Formula	Space group	System	Method	Volume [Å³ per atom]	experiment
CuAu-ordered InGaP2	-	-	PBE	23.5	-
InS	P63mc	-	LDA	26.4	InS (Pnnm): volume = 23.29 Å³/atom (diffraction)
NiAl7	I4/mmm, tetragonal	+1.2% (001) biaxial strain	PBEsol	15.2	-
Sc4InN5	Immm, orthorhombic	[001] axis strained uniaxially by +1.2%	PBEsol	11.5	-
Ge7Si5	P3m1, trigonal	-	SevenNet-l3i5 (machine-learned potential)	22.3	-
WTaS4	P-6m2	at 1.5 GPa	rev-vdW-DF2	18.1	-
Rb2BrI	P4/mmm, tetragonal	-	PET-MAD-S 1.6+D3(BJ) (machine-learned potential)	38.1	-
Sr2SnTiO6	P4/mmm, tetragonal	P4mm symmetry prior to optimization	PBEsol	12.6	-
theta-alumina	-	-1.6% (001) biaxial strain	PBEsol	9.2	unstrained Al2O3 (C2/m): volume = 9.37 Å³/atom (diffraction)
cesium scandium molybdate	P-3m1, trigonal	[1-100] axis strained uniaxially by +1%	r²SCAN	19.9	-
MgZn2O3	P63mc	-	rigid-ion Morse (force field)	11.8	-
15R-zinc sulfide	-	relaxed from R3m polymorph 2	PET-OMAD-S (machine-learned potential)	19.2	volume = 19.85 Å³/atom (15-layer polytype, diffraction)
NaPb2O6I	Fm-3m	-	PBEsol	13.4	-
hcp lithium	P63/mmc, hexagonal	-	r²SCAN	21.1	volume = 21.34 Å³/atom (78 K, diffraction)
WReS4	P-6m2, hexagonal	-	r²SCAN+D3(BJ)	18.0	-
In3GaO6	R3, rhombohedral	-1.5% (0001) biaxial strain	PBEsol	11.7	-